compound & space group & observed & functional & calculated E$_{gap}$ [eV] \\
\hline
Sr$_2$ZnO$_3$ & Pnma & - & r2SCAN & 3.0 \\
In2ONF & Ibca & - & HSE06 & 1.6 \\
(H$_3$O)$_8$NiSn$_3$(Cl$_2$)Cl$_{22}$·32H$_2$O & P1 & - & HSE06 & 2.9 \\
Ac3Th5O14 & R-3m & - & r2SCAN & 0.0 \\
La$_3$Y$_2$Al$_3$O$_{12}$ & Ia$\bar{3}$d & - & HSE06 & 5.0 \\
Mn$_2$Sc$_2$O$_7$ & Fd$\bar{3}$m & - & HSE06 & 3.0 \\
WSeS & Cm & WSeS (P3m1): optical gap 1.84 eV (film, 1 layer, photoluminescence band centre) & r2SCAN & 1.4 \\
Ba$_4$AuAsS$_3$ & P6$_3$/mmc & - & HSE06 & 0.0 \\
Mo$_3$TeS$_5$ & Cmc2$_1$ & - & HSE06 & 1.3 \\
Ag$_3$NbSe$_4$ & P$\bar{4}$3m & - & HSE06 & 2.2 \\
BaReO$_3$ & Pm$\bar{3}$m & - & HSE06 & 2.5 \\
Hf3Zr6Pb2C6 & P-31m & - & r2SCAN & 0.0 \\